[DFT-PBEsol] MnFeAl2 [P4/mmm], under biaxial strain of +2% in the (100) plane: magnetic moment per atom = 0.62 μ_B/atom; vs experiment: unstrained MnFeAl2 (alloy, Pm-3m): saturation moment per atom = 0.4725 μB (5 K, vibrating sample magnetometry)
[DFT-PBEsol] Ca5VO6 [C2/m] (remark: not the ground state): magnetic moment per atom = 0.25 μ_B/atom
[DFT-r2SCAN] VNi2Si2 [I4/mmm], on the lattice of TaNi2Si2: magnetic moment per atom = 0.23 μ_B/atom
[WC] WMn2Pt [P4/mmm]: magnetic moment per atom = 0.50 μ_B/atom